C24H18N6 (space group P-1), +2.4% (010) biaxial strain, out-of-plane dimension fixed by PET-OMat-S+D3(BJ) (machine-learned potential) => energy relative to the unstrained structure 1.175 meV atom⁻¹, average in-plane stress (σxx + σyy)/2 (tensile > 0) 0.466 GPa
La2Ni2O5 (space group C2/c), pressurized to 4 GPa by PET-OMat-S (machine-learned potential) => volume per atom 12.7 Å^3/atom
Pt5Ni3 (space group Cmmm) by EAM (force field) => Voigt–Reuss–Hill shear modulus 62.35 GPa, polycrystalline Young's modulus (Hill) 171.8 GPa, Poisson's ratio (Hill) 0.378, aggregate compressional wave velocity VP 4.195 km/s, polycrystalline transverse sound velocity 1.860 km/s, Debye temperature from elastic constants 264.0 K
K2CuAuC4 (space group P4/mmm) by r²SCAN => effective mass of electrons 0.46 m₀
Pb3SnS4 (space group Cmmm), using the Pb3SnSe4 cell parameters by MACE-MPA-0 (machine-learned potential) => Voigt–Reuss–Hill shear modulus 20.81 GPa, polycrystalline Young's modulus (Hill) 51.03 GPa, Poisson's ratio (Hill) 0.226, aggregate compressional wave velocity VP 3.106 km/s, polycrystalline transverse sound velocity 1.848 km/s, Debye temperature from elastic constants 197.0 K
C38H40Cl6N6O2S2 (space group P-1), pressurized to 2 GPa by r2SCAN+D3(BJ) (remark: doubtful: the cell isn't fully relaxed) => volume per atom 9.5 Å^3/atom; vs experimental value: C38H40Cl6N6O2S2 (P-1) at ambient pressure: volume = 11.05 Å³/atom (173 K, diffraction)
MnPtCo3Ni3 (space group Amm2) by PBEsol => magnetic moment per atom 1.25 μ_B/atom
Eu2STe (space group P4/mmm) by MACE-MPA-0 (machine-learned potential) => Voigt–Reuss–Hill shear modulus 26.73 GPa, polycrystalline Young's modulus (Hill) 66.12 GPa, elastic stiffness coefficient c11 74.67 GPa, elastic stiffness coefficient c12 34.76 GPa, elastic stiffness coefficient c13 13.56 GPa, elastic stiffness coefficient c33 103.6 GPa